DFT results

compound, space group, system, method, remark, result, observed
VMnF6, R-3, -, GGA-PBEsol, not the ground state, incompressibility 13 GPa, -
Cd₆TeSe₅, "Cm, #8", -, r2SCAN0, -, cell volume per atom 30 Å³ per atom, -
SrAu₂SiS₃Se, "P1, #1", -, HSE, -, formation energy from the elements -0.9 eV atom⁻¹, -
SrPtO₃, "Imma, #74", -, r²SCAN, -, m_e* 1.88 m_0, -
KRhS₂, "P3̄m1, #164", -, WC, -, formation energy from the elements -0.8 eV atom⁻¹, -
MgAg2SnSe4, I-42m, -0.5% biaxial strain in the (100) plane, HSEsol, without LO-TO splitting, highest-frequency Γ mode without LO–TO splitting 283 cm^-1, -
MgCd₂Zn₂O₅, "Imm2, #44", -, r²SCAN, -, cell volume per atom 13 Å³ per atom, -
TlSbTe₂, "R3m, #160", -, HISS, -, computed E_g 0.7 eV, -
L12 FePd₃, -, (110) in-plane biaxial strain of +1.5%, PBEsol+DMFT, -, largest long-lived d-shell local moment in the paramagnetic state 3.018 μB; maximum equal-time d-shell moment 3.118 μB, -
CrIr₃, "Pm3̄m, #221", -, SevenNet-l3i5 (machine-learned potential), without LO-TO splitting, highest-frequency Γ mode without LO–TO splitting 201 cm^-1, -
ordered Ga₀.₅Al₀.₅Sb, "R3m, #160", -, HSE, -, computed E_g 1.0 eV, -
MgSc₂Te₄, "R3̄m, #166", -, rVV10, doubtful, m_e* 0.63 m_0, -
CuAu-ordered CuInS₂, "P4̄m2, #115", (100) in-plane biaxial strain of +2%, MACE-MPA-0 (machine-learned potential), -, cell volume per atom 23 Å³ per atom, unstrained CuInS2 (I-42d): volume = 21.20 Å³/atom (diffraction)
ZrSe, "P4/nmm, #129", -, r2SCAN-L, -, cell volume per atom 21 Å³ per atom, -
Ag₂ScGaSSe₃, "P1, #1", -, HSE, -, m_e* 0.33 m_0, -
YNi₂GeP, "I4mm, #107", -, GGA-PBEsol, -, lowest Γ-point phonon frequency excluding acoustic modes (imaginary reported as negative) 113.8 cm^-1; basal-plane resistivity due to electron-phonon scattering at 300 K 21.26 micro-ohm cm; phonon resistivity ρ_ph parallel to c at T = 300 K 10.31 micro-ohm cm; total EPC strength λ 0.307; electron mean free path λ (300 K) 8.489 nm, -
Ru2Ni4AlGe5, I4/mmm, -, SevenNet-0 (machine-learned potential), doubtful: the cell and its end members may not have kept one structure, ΔE_mix vs. P4/mmm RuNi₂Al₃ and P4/mmm RuNi₂Ge₃ 10.83 meV per atom, -
SrGeF₆, "Fm3̄m, #225", (111) in-plane biaxial strain of -1.2%, GGA-PBEsol, -, "lowest Γ-point phonon frequency excluding acoustic modes (imaginary reported as negative) -33.45 cm^-1; relative permittivity ε_r (electronic contribution, averaged over directions) 1.879; orientationally averaged refractive index in the long-wavelength limit 1.371; birefringence Δn (n_e − n_o) 0.005", -
PtRh₂Al₄, "Cmmm, #65", -, r²SCAN, -, formation energy from the elements -1.0 eV atom⁻¹, -
Zn₆SeSTe₄, "I222, #23", "-2.4% (010) biaxial strain, out-of-plane dimension fixed", r²SCAN, -, strain energy per atom 13.05 meV per atom; mean in-plane normal stress in the tension-positive convention -3.903 GPa, -
AgRhPdZn, "F4̄3m, #216", -, GGA-PBEsol, without LO-TO splitting, highest-frequency Γ mode without LO–TO splitting 210 cm^-1, -
Hf₅Ta₃V₄, "I4mm, #107", -, PET-OMat-S (machine-learned potential), -, formation energy from the elements 0.1 eV atom⁻¹, -
AgIn₃P₂Se₂, "P4̄m2, #115", -, r²SCAN, -, m_e* 0.06 m_0, -
antiperovskite Co₄N, -, (001) in-plane biaxial strain of +2.4%, GGA-PBEsol, -, lowest Γ-point phonon frequency excluding acoustic modes (imaginary reported as negative) 83.34 cm^-1, -